potassium metatantalate (KTaO3) (R-3, no. 148), start: r²SCAN | G₀W₀@r2SCAN | least direct gap by G0W0 from r2SCAN: 7.18 eV | excess of the least direct gap over the band gap by G0W0 from r2SCAN: 0.14 eV; vs expt.: KTaO3 (Pm-3m): smallest direct gap 4.15 eV (295 K, spectroscopic ellipsometry)
MgZnIn2N2S2 (Pca21, no. 29), start: r²SCAN | G₀W₀@r2SCAN | least direct gap by G0W0 from r2SCAN: 1.89 eV | excess of the least direct gap over the band gap by G0W0 from r2SCAN: 0.16 eV
BeZn2P2 (P42/nmc), start: r²SCAN | G₀W₀@r2SCAN | least direct gap by G0W0 from r2SCAN: 1.60 eV | excess of the least direct gap over the band gap by G0W0 from r2SCAN: 0.02 eV
calcium hafnium oxide (CaHfO3) (R-3, no. 148), start: r²SCAN | G₀W₀@r2SCAN | least direct gap by G0W0 from r2SCAN: 7.42 eV | excess of the least direct gap over the band gap by G0W0 from r2SCAN: 0.08 eV